First-principles data

## Al4PAs3 (P3m1)
LDA results
cell volume per atom: 22 Å³ per atom

## 8H-zinc sulfide (P6_3mc)
SevenNet-0+D3(BJ) (machine-learned potential) results
cell volume per atom: 20 Å³ per atom
experimental value: volume = 19.71 Å³/atom (8-layer polytype, diffraction)

## SnCdSe2 (P4mm)
rev-vdW-DF2 results
cell volume per atom: 27 Å³ per atom

## WFeCo2P2 (Pmc2_1), -1.5% biaxial strain parallel to (001)
MACE-MPA-0 (machine-learned potential) results
cell volume per atom: 11 Å³ per atom

## HfZr3N4 (C2/m), ε_[010] = +1.6%, uniaxial
SevenNet-0 (machine-learned potential) results
cell volume per atom: 12 Å³ per atom

## In2TeS (R-3m), at 1 GPa
PET-OMAD-S (machine-learned potential) results
cell volume per atom: 25 Å³ per atom

## Hf3Mn (P4/mmm)
PET-OMat-S (machine-learned potential) results
cell volume per atom: 19 Å³ per atom

## bronze-phase titanium dioxide, -0.75% biaxial strain parallel to (100)
rigid-ion Morse (force field) results
remark: doubtful: it relaxed to a cell whose proportions differ from the given one's by over 8%
cell volume per atom: 12 Å³ per atom
experimental value: unstrained TiO2 (P42/mnm): volume = 10.41 Å³/atom (diffraction)

## KYPt2P2 (Pmm2)
GGA-PBE results
cell volume per atom: 21 Å³ per atom

## InAl2As3 (P3m1)
PBEsol+D3 results
cell volume per atom: 25 Å³ per atom

## SnGe4S2Se3 (R3m), +1% biaxial strain parallel to (10-10)
LDA results
cell volume per atom: 21 Å³ per atom

## cubic SrTiO3 (Pm-3m), +1.5% biaxial strain in the (001) plane
rigid-ion Morse (force field) results
cell volume per atom: 12 Å³ per atom
experimental value: unstrained SrTiO3 (Pm-3m): volume = 11.85 Å³/atom (diffraction)

## CoCu3 (P-6m2)
MACE-MPA-0 (machine-learned potential) results
cell volume per atom: 12 Å³ per atom

## LiHfZr2 (Pmm2), ε_[001] = +1.5%, uniaxial
GGA-PBEsol results
cell volume per atom: 21 Å³ per atom

## GdScTe2 (R-3m), ε_[1-100] = -0.8%, uniaxial
GGA-PBEsol results
cell volume per atom: 27 Å³ per atom

## Zn2SSe (P3m1), +2.25% biaxial strain in the (0001) plane
LDA results
cell volume per atom: 21 Å³ per atom

## L12 TaCo3 (Pm-3m)
PET-OMAD-S (machine-learned potential) results
cell volume per atom: 12 Å³ per atom
experimental value: volume = 12.36 Å³/atom (diffraction)

## MnFeCoNi (Pmm2)
PET-OMat-S (machine-learned potential) results
cell volume per atom: 11 Å³ per atom

## Pb4SnTe5 (C2/m), +1% biaxial strain in the (100) plane
MACE-MPA-0 (machine-learned potential) results
cell volume per atom: 35 Å³ per atom

## B4N3P (Imm2)
GFN1-xTB (tight binding) results
cell volume per atom: 10 Å³ per atom

## Ni3Ag3Al2 (Pmm2), +2% biaxial strain parallel to (001)
GGA-PBE results
cell volume per atom: 14 Å³ per atom

## cubic Ag2O (Pn-3m), +1.6% biaxial strain in the (110) plane
MACE-MPA-0+D3(BJ) (machine-learned potential) results
cell volume per atom: 18 Å³ per atom
experimental value: unstrained Ag2O (Pn-3m): volume = 17.50 Å³/atom (diffraction)

## GePb2C2Sn (P3m1)
rev-vdW-DF2 results
cell volume per atom: 22 Å³ per atom

## ZrPtSe4 (P2/m), at 6 GPa
optB88-vdW results
cell volume per atom: 21 Å³ per atom